Calculated properties

Formula; Space group; System; Method; Remark; Result; expt.
GeO8Si3; Pmmm; +0.75% shear strain between [001] and [100]; HSE06@PBE; -; computed band gap 5.98 eV; -
Ge2HfO8Zr; I-4; +1.6% biaxial strain in the (001) plane, other dimensions held; DFT-PBE; -; "strain energy per atom 9.262 meV atom⁻¹; ⟨σ∥⟩ (tension positive) 8.517 GPa"; -
As3Ga7PSb3; P1; -; HSE06+D3(BJ); -; computed band gap 0.85 eV; -
Si5Ge3Sn2; R3m; +1.5% biaxial strain in the (0001) plane; GFN1-xTB (tight binding); -; "strain energy per atom 3.984 meV atom⁻¹; ⟨σ∥⟩ (tension positive) 1.736 GPa"; -
O6Sr2TiZr; Amm2; -; DFT-PBE; -; "a 8.017 Å; length of lattice vector b 5.789 Å; lattice parameter c 5.860 Å; theoretical density 5.010 g cm⁻³; average nearest-neighbor distance 2.079 Å"; -
InGa2P3; Imm2; -; DFT (LDA); -; "theoretical density 4.526 g cm⁻³; average nearest-neighbor distance 2.363 Å; a 3.909 Å; length of lattice vector b 11.74 Å; lattice parameter c 5.551 Å; average nearest-neighbor distance at the 4-coordinate P site 2.401 Å"; -
AuMn2; I4/mmm; -; DFT (LDA); not the ground state; computed band gap 0.00 eV; band gap = 0 eV (tetragonal I4/mmm, metallic, no gap)
In3Cu5O4; C2; -1% biaxial strain in the (001) plane; DFT (r2SCAN); -; "a 6.069 Å; length of lattice vector b 7.276 Å; lattice parameter c 9.063 Å; theoretical density 6.066 g cm⁻³; average nearest-neighbor distance 1.949 Å; min. O–1NN distance 1.810 Å"; -
AuIn2Sb2; Aea2; -; PBEsol+D3(BJ); -; computed band gap 0.00 eV; -
B2LuS6Sc; R-3; -; PET-OMat-S+D3(BJ) (machine-learned potential); -; minimum optical phonon frequency ω_min at the Γ point (imaginary modes negative) 39.76 cm^-1; -
Ge3O8Sn; C2/m; -; rev-vdW-DF2; -; orientationally averaged effective hole mass (harmonic average) 1.440 m0; -
Ge3O8Si; P2; +4.5% uniaxial strain along [100]; DFT-PBE; -; "maximum distance from Si to its first-shell neighbors 1.874 Å; average transverse strain -1.043 %"; -
Ba2O6SnTi; Fm-3m; +2% biaxial strain in the (001) plane; vdW-DF-C09; -; minimum optical phonon frequency ω_min at the Γ point (imaginary modes negative) 109.7 cm^-1; -
AgBiCl2O; Cmcm; -; HSE06@PBE; -; computed direct band gap 2.644 eV; -
Nb; Im-3m; at 12 GPa; EAM (force field); -; V/N 17.0 Å^3/atom; Nb (Im-3m) at ambient pressure: volume = 17.98 Å³/atom (diffraction)
zinc-blende ZnSe; -; -; hybrid DFT (HSE06); -; computed band gap 2.52 eV; band gap = 2.58 eV (sphalerite, at Γ)
AlMn2Zn; P4/mmm; +0.8% uniaxial strain along [001]; DFT-PBEsol; -; "N(E) within ~0.2 eV of EF 0.685 states/eV per atom; average electron speed at the Fermi level 3.743 10⁵ m/s; DOS spin polarization near EF -45.84 %; maximum atom-resolved spin moment 2.463 Bohr magnetons; strain energy per atom 0.143 meV atom⁻¹; uniaxial stress (+ tensile, − compressive) 0.847 GPa"; -
AgCuS (copper silver sulfide); Cmcm; -; DFT (r2SCAN); -; V/N 18.5 Å^3/atom; volume = 18.00 Å³/atom (diffraction)
WV3Si2Ge2; Pm; +4.5% shear strain between [010] and [100]; DFT-PBEsol; -; computed band gap 0.00 eV; -
ZrCoAl; Amm2; -; DFT-PBE; -; E_f -0.49 eV atom⁻¹; -
InN3Sc2; Immm; -; DFT-PBEsol; -; Debye temperature derived from elastic moduli 679.1 K; -
HfS4Sn; -; nanosheet; HSEsol; -; conduction band minimum below the vacuum level 6.15 eV; -
Ba2NbO6Ti; P4/mmm; -; DFT-PBEsol; -; "N(E) within ~0.2 eV of EF 0.205 states/eV per atom; Voigt–Reuss–Hill shear modulus 110.5 GPa; E_VRH 275.3 GPa; elastic stiffness constant C11 340.1 GPa; elastic stiffness constant C12 102.8 GPa; elastic stiffness constant C13 101.7 GPa"; -
In2O (indium(I) oxide); Pn-3m; -; DFT (LDA); -; V/N 20.5 Å^3/atom; -